First-principles data

fct CoPt, (110)-layered antiferromagnetic order | DFT (PBE) | volume: 13.4 Å3/atom; vs lab value: CoPt (P4/mmm): volume = 13.34 Å³/atom (diffraction)